Calculated properties

We ran WC on AlCsTe2 [I4/mcm, tetragonal] and found that its calculated direct gap Eg,dir is 2.136 eV.
When AsLi6P [P-6m2, hexagonal] is calculated with LDA+SOC, the calculated direct gap Eg,dir is 1.941 eV.
When Ba2Nb2O7 [C2/m, monoclinic] (ε = +3% along [010], all other strain components zero) is calculated with GW (G₀W₀@PBEsol), the calculated direct gap Eg,dir is 5.728 eV.
When AsCaClMg [R-3m, rhombohedral] is calculated with DD-r²SCANH+SOC, the calculated direct gap Eg,dir is 4.060 eV.
When wurtzite InP (uniaxial strain ε = +0.5% along [1-100]) is calculated with HSE06, the calculated direct gap Eg,dir is 1.423 eV. Measurements on InP (wurtzite, P63mc) find a band gap of 1.49 eV (nanostructure, 10 K, transient Rayleigh scattering).
When LuRbTe2 [R-3m, rhombohedral] (keeping the CsLuTe2 lattice) is calculated with HSE12s, the calculated direct gap Eg,dir is 2.507 eV.
When BiBrS [P2_1/m, monoclinic] (+1.6% (100) biaxial strain) is calculated with HSE06+D3, the calculated direct gap Eg,dir is 2.576 eV, the energy difference ΔE with respect to the unstrained lattice is 1.612 meV/atom and the average in-plane stress (σxx + σyy)/2 (tensile > 0) is 0.507 GPa. Experiment gives BiBrS (Pnma) a smallest direct gap of 2.03 eV (film, photothermal deflection spectroscopy).
When AsN3Nb2Ta2 [Pmm2, orthorhombic] ((001)-plane biaxial strain: +1.6%, cell clamped out of plane) is calculated with HSE06, the calculated direct gap Eg,dir is 0.672 eV, the energy difference ΔE with respect to the unstrained lattice is 13.78 meV/atom and the average in-plane stress (σxx + σyy)/2 (tensile > 0) is 10.86 GPa.
When AsCu3S4 [P-43m, cubic] (uniaxial strain ε = -2% along [110]) is calculated with HSE06 (remark: doubtful), the calculated direct gap Eg,dir is 0.830 eV. In experiments on unstrained AsCu3S4 (Pmn21), the smallest direct gap is 1.44 eV (optical and photocurrent spectra).
When HfMg2O6Ti [R3, rhombohedral] (uniaxial strain ε = -0.75% along [0001]) is calculated with HSE06, the calculated direct gap Eg,dir is 5.516 eV.
When Al3O10ScSi2 [Pnn2, orthorhombic] is calculated with r²SCAN0, the calculated direct gap Eg,dir is 7.911 eV.
We ran LDA on PbCd2Se3 [Imm2] (on the lattice of PbCd2S3) and found that its calculated direct gap Eg,dir is 1.405 eV.
When InLiMg2Se4 [Cm, monoclinic] is calculated with rSCAN, the calculated direct gap Eg,dir is 1.718 eV.
When BrClGaI [P2_1/m, monoclinic] is calculated with DD-RSH-CAM+SOC, the calculated direct gap Eg,dir is 5.778 eV.
When BiRhTi [F-43m, cubic] is calculated with TPSSh, the calculated direct gap Eg,dir is 2.017 eV.
We ran MN12-SX on As4BeGe2Zn [I-4, tetragonal] (uniaxial strain ε = +1% along [110]) and found that its calculated direct gap Eg,dir is 1.180 eV.
When Fr6Se2IBr [P-6m2] (-2% biaxial strain in the (0001) plane) is calculated with DD-r²SCANH, the calculated direct gap Eg,dir is 3.470 eV.
When InGaPSb [P3m1] (+2.25% shear strain between [0001] and [1-100]) is calculated with HISS, the calculated direct gap Eg,dir is 0.930 eV, the energy difference ΔE with respect to the unstrained lattice is 1.297 meV/atom and the shearing stress is 0.693 GPa.
We ran HSE06 on Bi2OTe2 [Cmc2_1, orthorhombic] and found that its calculated direct gap Eg,dir is 1.340 eV.
When PbS4Sn2Zn [Cm, monoclinic] (+3% (100) biaxial strain) is calculated with HSE06, the calculated direct gap Eg,dir is 1.883 eV, the energy difference ΔE with respect to the unstrained lattice is 6.304 meV/atom and the average in-plane stress (σxx + σyy)/2 (tensile > 0) is 1.261 GPa.
We ran r²SCAN+rVV10 on chalcopyrite As2CdSi ([110], [001] shear strain component = +1.5%) and found that its calculated direct gap Eg,dir is 1.124 eV. When unstrained As2CdSi (I-42d) is measured, the band gap is 1.6 eV.
When AsOScZn [P4/nmm, tetragonal] is calculated with HSE06, the calculated direct gap Eg,dir is 1.749 eV.
When CdTe (at 3 gigapascals) is calculated with DD-r²SCANH, the calculated direct gap Eg,dir is 1.919 eV. When CdTe (zinc blende, F-43m) at ambient pressure is measured, the band gap is 1.5 eV.
When In3AlSb2As2 [R3m] is calculated with MGGAC, the calculated direct gap Eg,dir is 0.545 eV.